Calculated properties

AuNa3Br4 (space group I4/mmm); PBE+D3; effective mass of electrons 0.39 m0
Pb2BiTaO6 (space group Amm2), +1.6% biaxial strain in the (001) plane; HSE06@PBE; calculated VBM–CBM gap 2.76 eV
GaFe3O6 (space group R3), +0.5% biaxial strain in the (0001) plane; DFT (PBE); magnetic moment 0.50 μ_B/atom
ScIn6BN8 (space group P-42m); MACE-MPA-0 (machine-learned potential); atomic volume 14.2 Å3/atom
Mg4ZnSe5 (space group I4/m); DFT (r2SCAN); effective mass of electrons 0.34 m0
Al8Te4Se3S (space group P3m1), -2.4% biaxial strain in the (0001) plane; r2SCAN+D3(BJ); strain along the (0001) plane normal 1.331 %
ZrTiSi2O8 (space group I-4m2); DFT (PBE); formation energy per atom -2.94 eV atom⁻¹
cubic inverse perovskite Ca3GeO; SevenNet-0+D3(BJ) (machine-learned potential); atomic volume 20.5 Å3/atom [expt.: volume = 21.14 Å³/atom (diffraction)]
GaB5N4P2 (space group Amm2), at 3 GPa; PBE+D3(BJ); atomic volume 10.8 Å3/atom
Tl3AsS3 (space group R3m), +6.75% shear strain between [0001] and [11-20]; DFT (PBEsol); mean nearest-neighbour distance 2.576 Å; shortest S–X distance (X in the first shell) 2.268 Å; longest S–neighbour distance in the first coordination sphere 2.270 Å
PbZrO3 (lead zirconate) (space group P4mm); DFT (PBE) (remark: doubtful); mean nearest-neighbour distance 2.141 Å; average Zr-site bond length (6 nearest neighbors) 2.121 Å
BiNiO3 (bismuth nickelate) (space group R3c), -0.8% biaxial strain in the (0001) plane; revPBE; atomic volume 11.8 Å3/atom